First-principles data

Crystal  Symmetry  measured  Method  Result
NiB (nickel monoboride)  Pnma  NiB (Cmcm): density = 7.195 g/cm³ (X-ray)  r2SCAN  ρ 7.285 g/cc; mean distance to the closest neighbouring atom 1.947 angstrom; unit-cell edge length a 5.455 angstrom; b-axis lattice constant 2.956 angstrom; lattice parameter c 3.930 angstrom; mean distance between the nickel site and the 7 closest atoms 2.141 angstrom
ScZrIr2  Fm-3m  -  PBEsol  ρ 12.78 g/cc; mean distance to the closest neighbouring atom 2.801 angstrom; unit-cell edge length a 6.468 angstrom; mean distance between the iridium site and the 8 closest atoms 2.801 angstrom
EuRhSi  P4/nmm  -  PBEsol  ρ 7.974 g/cc; mean distance to the closest neighbouring atom 2.630 angstrom; unit-cell edge length a 4.057 angstrom; lattice parameter c 7.160 angstrom; mean distance between the europium site and the 14 closest atoms 3.349 angstrom
Cs4Ba3SrAs2Sb2  Fmm2  -  r2SCAN  ρ 4.066 g/cc; mean distance to the closest neighbouring atom 3.422 angstrom; unit-cell edge length a 11.59 angstrom; b-axis lattice constant 11.62 angstrom; lattice parameter c 17.29 angstrom; mean separation ⟨d⟩ between strontium and its 4 closest neighbors 3.279 angstrom
Pt2P3N  P21  -  HSE06  ρ 9.876 g/cc; mean distance to the closest neighbouring atom 2.039 angstrom; unit-cell edge length a 5.490 angstrom; b-axis lattice constant 5.505 angstrom; lattice parameter c 5.531 angstrom; angle β between the conventional lattice vectors a and c 90.83 deg
Ti3Ta6MoW2  Immm  -  r2SCAN  ρ 13.65 g/cc; mean distance to the closest neighbouring atom 2.736 angstrom; unit-cell edge length a 4.623 angstrom; b-axis lattice constant 9.127 angstrom; lattice parameter c 9.758 angstrom; mean separation ⟨d⟩ between molybdenum and its 8 closest neighbors 2.767 angstrom
Ca3SnPb2Te6  C2/m  -  HSE06  ρ 5.907 g/cc; mean distance to the closest neighbouring atom 3.195 angstrom; unit-cell edge length a 14.38 angstrom; b-axis lattice constant 6.426 angstrom; lattice parameter c 9.099 angstrom; angle β between the conventional lattice vectors a and c 108.4 deg
H3OI  R3m  -  HSE06+D3  ρ 2.791 g/cc; mean distance to the closest neighbouring atom 1.269 angstrom; unit-cell edge length a 5.327 angstrom; mean distance between the iodine site and the 3 closest atoms 2.308 angstrom
Mg2In2Se5  P-3m1  -  r2SCAN+D3(BJ)  ρ 4.881 g/cc; mean distance to the closest neighbouring atom 2.596 angstrom; unit-cell edge length a 4.013 angstrom; lattice parameter c 16.42 angstrom; mean distance between the indium site and the 4 closest atoms 2.595 angstrom
Sn2GeC9  P3m1  -  r2SCAN  ρ 5.958 g/cc; mean distance to the closest neighbouring atom 1.740 angstrom; unit-cell edge length a 2.675 angstrom; lattice parameter c 18.80 angstrom; mean distance between the carbon site and the 4 closest atoms 1.734 angstrom
CaTiPt2Ga  I-4m2  -  r2SCAN  ρ 9.514 g/cc; mean distance to the closest neighbouring atom 2.689 angstrom; unit-cell edge length a 4.066 angstrom; lattice parameter c 11.57 angstrom; mean distance between the gallium site and the 4 closest atoms 2.570 angstrom
NiCu  Pm-3m  -  r2SCAN  ρ 9.300 g/cc; mean distance to the closest neighbouring atom 2.420 angstrom; unit-cell edge length a 2.795 angstrom; mean distance between the copper site and the 8 closest atoms 2.420 angstrom
Hf3Se4Te2  P-3m1  -  r2SCAN+rVV10  ρ 7.546 g/cc; mean distance to the closest neighbouring atom 2.716 angstrom; unit-cell edge length a 3.821 angstrom; lattice parameter c 19.26 angstrom; mean distance between the hafnium site and the 6 closest atoms 2.740 angstrom
Ba2NbSnO6  P4/mmm  -  PBEsol  ρ 6.847 g/cc; mean distance to the closest neighbouring atom 2.208 angstrom; unit-cell edge length a 4.130 angstrom; lattice parameter c 8.277 angstrom; mean distance between the niobium site and the 6 closest atoms 2.034 angstrom
LiTiPdTl  F-43m  -  r2SCAN  ρ 9.344 g/cc; mean distance to the closest neighbouring atom 2.763 angstrom; unit-cell edge length a 6.382 angstrom; mean distance between the thallium site and the 8 closest atoms 2.763 angstrom
BaSrAuGa  R3m  -  r2SCAN  ρ 5.318 g/cc; mean distance to the closest neighbouring atom 3.009 angstrom; unit-cell edge length a 4.634 angstrom; lattice parameter c 24.77 angstrom; mean distance between the gold site and the 3 closest atoms 2.675 angstrom
Ga5P4Sb  I-4  -  r2SCAN  ρ 4.543 g/cc; mean distance to the closest neighbouring atom 2.389 angstrom; unit-cell edge length a 8.820 angstrom; lattice parameter c 5.584 angstrom; mean distance between the gallium site and the 4 closest atoms 2.420 angstrom
SrNiZn2  R3m  -  r2SCAN  ρ 5.516 g/cc; mean distance to the closest neighbouring atom 2.600 angstrom; unit-cell edge length a 4.238 angstrom; lattice parameter c 16.09 angstrom; mean distance between the zinc site and the 6 closest atoms 2.501 angstrom
BaCaOTe  P63mc  -  r2SCAN  ρ 4.293 g/cc; mean distance to the closest neighbouring atom 2.497 angstrom; unit-cell edge length a 4.542 angstrom; lattice parameter c 13.90 angstrom; mean distance between the tellurium site and the 3 closest atoms 3.006 angstrom
CaLa2Cu  P4mm  -  r2SCAN  ρ 5.169 g/cc; mean distance to the closest neighbouring atom 3.245 angstrom; unit-cell edge length a 3.656 angstrom; lattice parameter c 9.167 angstrom; mean distance between the copper site and the 8 closest atoms 3.117 angstrom
ZrPtGa  P63/mmc  -  r2SCAN  ρ 11.52 g/cc; mean distance to the closest neighbouring atom 2.709 angstrom; unit-cell edge length a 4.468 angstrom; lattice parameter c 5.938 angstrom; mean distance between the zirconium site and the 14 closest atoms 2.975 angstrom
inverse perovskite Ba3PbO  Pm-3m  a = 5.459 Å (diffraction)  r2SCAN  ρ 6.393 g/cc; mean distance to the closest neighbouring atom 2.969 angstrom; unit-cell edge length a 5.485 angstrom; mean distance between the lead site and the 12 closest atoms 3.878 angstrom
Cu2Au2Ag  C2/c  -  r2SCAN  ρ 13.77 g/cc; mean distance to the closest neighbouring atom 2.677 angstrom; unit-cell edge length a 4.904 angstrom; b-axis lattice constant 13.69 angstrom; lattice parameter c 4.877 angstrom; angle β between the conventional lattice vectors a and c 112.1 deg
VRh2Ni  P4/mmm  -  r2SCAN  ρ 10.36 g/cc; mean distance to the closest neighbouring atom 2.590 angstrom; unit-cell edge length a 3.778 angstrom; lattice parameter c 3.542 angstrom; mean distance between the vanadium site and the 12 closest atoms 2.617 angstrom